Simulation summary

1. Zn2Pd6B (Fm-3m): PET-MAD-S 1.6 (machine-learned potential) enthalpy of formation -0.4 eV per atom
2. TiVO4 (Pmc2_1), on the lattice of NbVO4: PBEsol+DMFT largest lasting magnetic moment of any d shell in the paramagnetic regime 0.962 μB, maximum short-time (τ = 0) d-shell moment 1.565 μB
3. CaSb2O6 (P4/mmm): HSE06 cell volume per atom 13 Å3/atom [experiment: CaSb2O6 (P-31m): volume 13.27 Å³/atom (294 K, diffraction)]
4. Tl2NbBr2I4 (I4/mmm), on the lattice of Cs2NbBr2I4: HSE06 (remark: doubtful: a missing or small moment may come from starting with too little spin, or none) DOS within ~0.2 eV of EF 0.431 states/eV per atom
5. ZnN6 (C2), -2% biaxial strain in the (001) plane: r²SCAN (remark: doubtful) electron effective mass 1.24 m₀
6. Cu2Al5 (I4/mmm), -2.25% biaxial strain in the (100) plane, other dimensions held: SevenNet-0 (machine-learned potential) strain energy 9.021 meV atom⁻¹, avg. in-plane stress (+ = tension) -4.590 GPa
7. tetragonal SiS2, +1.2% shear strain between [110] and [001]: PBEsol+D3(BJ) strain energy 0.397 meV atom⁻¹, shear component of the stress tensor 0.523 GPa
8. LiGaPb2O6 (P-31m): r²SCAN cell volume per atom 12 Å3/atom
9. LuAlH6 (R-3m), at 2 GPa: HSE06 electron effective mass 0.28 m₀
10. ZrNi7 (P-6m2): r²SCAN cell volume per atom 12 Å3/atom
11. AuPd4NiSn2 (Amm2): PBEsol enthalpy of formation -0.4 eV per atom
12. Ra2SrAl2As4 (C2/m): PBEsol Ra-site bond length averaged over the 14 nearest neighbours 3.753 angstrom
13. Tl2PdF3Br (Amm2), +6.75% shear strain between [001] and [100]: PBEsol hole conductivity effective mass (directional harmonic mean) 0.866 m₀, strain energy 2.133 meV atom⁻¹, shear component of the stress tensor 0.456 GPa
14. Li6AsBi (P-6m2): PBEsol C33 80.72 GPa, C44 17.60 GPa, Hill-averaged Poisson ratio 0.178, isotropic aggregate VP 4.152 km s⁻¹, polycrystalline shear wave velocity 2.598 km s⁻¹, Debye temperature from elastic constants 324.1 K
15. C2N2O6S2 (C2/c): r²SCAN+D3(BJ) lowest zone-center optical phonon frequency (negative if imaginary) 47.41 cm^-1
16. ZrNb3Se8 (R-3m), +1.2% biaxial strain in the (0001) plane: rev-vdW-DF2 DOS within ~0.4 eV of EF 0.545 states/eV per atom, strain energy 2.523 meV atom⁻¹, avg. in-plane stress (+ = tension) 1.540 GPa